Calculated properties

Task: estimate the HISS result for ZnSnSb2 (I-42d) (+1.5% uniaxial strain along [100]).
Answer: cell volume per atom 31.3 Å³ per atom

Task: estimate the rVV10 result for ZrTi3S8 (R-3m).
Answer: cell volume per atom 21.1 Å³ per atom

Task: estimate the HSE06 result for Ir₃W (Pm-3m, #221).
Answer: cell volume per atom 14.3 Å³ per atom
As measured, Ir3W (P63/mmc) has a volume of 14.35 Å³/atom (diffraction).

Task: estimate the HSE12 result for IrLiNbTl (F-43m, #216).
Answer: cell volume per atom 15.9 Å³ per atom

Q: What does SevenNet-l3i5+D3(BJ) (machine-learned potential) give for Se2I (C2/m)?
A: The cell volume per atom is 27.9 Å³ per atom.

Task: estimate the PBEsol result for Ba₃GaO (Pm-3m, #221).
Answer: cell volume per atom 30.6 Å³ per atom

Q: What does r2SCAN+D3(BJ) give for Pt₃Se₄Te₄V (P3m1, #156) (spins antiparallel between neighbouring (10-10) planes)?
A: The cell volume per atom is 23.0 Å³ per atom.

Q: What does r2SCAN give for Ge₂Pd₂U (I4/mmm, #139)?
A: The cell volume per atom is 18.5 Å³ per atom.

Task: estimate the SevenNet-0 (machine-learned potential) result for Au3Pd (I4/mmm).
Answer: cell volume per atom 17.4 Å³ per atom

Task: estimate the r2SCAN result for ordered Ga₀.₅Al₀.₅P₀.₅Sb₀.₅ (P3m1, #156).
Answer: cell volume per atom 24.7 Å³ per atom

Q: What does HSE06 give for Mg3Cd2ZnTe6 (P-4m2) (+1% uniaxial strain along [001])?
A: The cell volume per atom is 33.5 Å³ per atom.

Task: estimate the PET-OMat-S (machine-learned potential) result for GePbSi₃ (Imm2, #44).
Answer: cell volume per atom 24.7 Å³ per atom

Q: What does SOGGA give for Ta4W2Mo3 (P-3m1)?
A: The cell volume per atom is 16.2 Å³ per atom.

Task: estimate the PBEsol result for Mg2CdZnTe4 (I-42m) (-2% biaxial strain in the (001) plane).
Answer: cell volume per atom 31.7 Å³ per atom

Q: What does SevenNet-l3i5 (machine-learned potential) give for Ta5VPtSb (Pmm2)?
A: The cell volume per atom is 17.6 Å³ per atom.

Q: What does HSE06 give for B₂O₆SnV (R-3, #148)?
A: The cell volume per atom is 10.9 Å³ per atom.

Task: estimate the PET-OMat-S (machine-learned potential) result for Mg₄NiPd₂RhSb₄ (I222, #23).
Answer: cell volume per atom 20.0 Å³ per atom

Q: What does SevenNet-0 (machine-learned potential) give for ordered InGa₀.₅Al₀.₅O₃ (Cm, #8) (biaxial ε_∥ = +0.5%, (010) plane)?
A: The cell volume per atom is 12.4 Å³ per atom.

Task: estimate the HSE06 result for Ba₂CoO₂S₂Zn (P3m1, #156).
Answer: cell volume per atom 21.4 Å³ per atom

Task: estimate the MACE-MPA-0 (machine-learned potential) result for AuPdSn₆ (R-3, #148).
Answer: cell volume per atom 25.3 Å³ per atom

Task: estimate the r2SCAN result for Hg₂MgSe₆Zn₃ (Pmm2, #25).
Answer: cell volume per atom 25.4 Å³ per atom

Task: estimate the PBEsol result for O₇Sr₂Ta₂ (Cmc2₁, #36) (uniaxial strain ∥ [010]: +0.75%).
Answer: cell volume per atom 14.0 Å³ per atom
As measured, unstrained O7Sr2Ta2 (Cmc21) has a volume of 13.84 Å³/atom (diffraction).

Task: estimate the PBEsol result for CaMg₆Pr (P-6m2, #187).
Answer: cell volume per atom 26.0 Å³ per atom

Task: estimate the PET-OMat-S (machine-learned potential) result for AgCo₂Ni₅ (P2, #3) (biaxial ε_∥ = +0.75%, (001) plane).
Answer: cell volume per atom 11.8 Å³ per atom

Task: estimate the PBEsol result for Ag₅Na₇O₁₆Sb₄ (P2, #3).
Answer: cell volume per atom 13.1 Å³ per atom

Q: What does EAM (force field) give for AuCu (Pm-3m, #221) (biaxial ε_∥ = +1.2%, (001) plane)?
A: The cell volume per atom is 14.5 Å³ per atom.
In the lab, unstrained AuCu (P4/mmm) shows a volume of 14.39 Å³/atom (diffraction).

Task: estimate the PET-MAD-S 1.6 (machine-learned potential) result for zinc-blende MgSe (F-43m, #216).
Answer: cell volume per atom 26.4 Å³ per atom

Task: estimate the SevenNet-l3i5 (machine-learned potential) result for O₁₇V₉ (P-1, #2) (biaxial ε_∥ = +1.5%, (001) plane).
Answer: cell volume per atom 10.7 Å³ per atom
Experimentally, unstrained O17V9 (P-1) has a volume of 9.96 Å³/atom (diffraction).

Q: What does SevenNet-0 (machine-learned potential) give for Mg₆SSe₆Sn (R3m, #160)?
A: The cell volume per atom is 21.5 Å³ per atom.

Q: What does HSE06 give for ordered PbMg₀.₅Cd₀.₅SnSe₃ (C2, #5) (biaxial ε_∥ = -0.5%, (010) plane)?
A: The cell volume per atom is 26.1 Å³ per atom.

Task: estimate the PBEsol result for Lu5Cu4Al (P4/mmm).
Answer: cell volume per atom 19.1 Å³ per atom

Q: What does PBEsol give for ordered CaAl₁.₅Ga₂.₅ (Amm2, #38) (biaxial ε_∥ = +1%, (010) plane)?
A: The cell volume per atom is 20.4 Å³ per atom.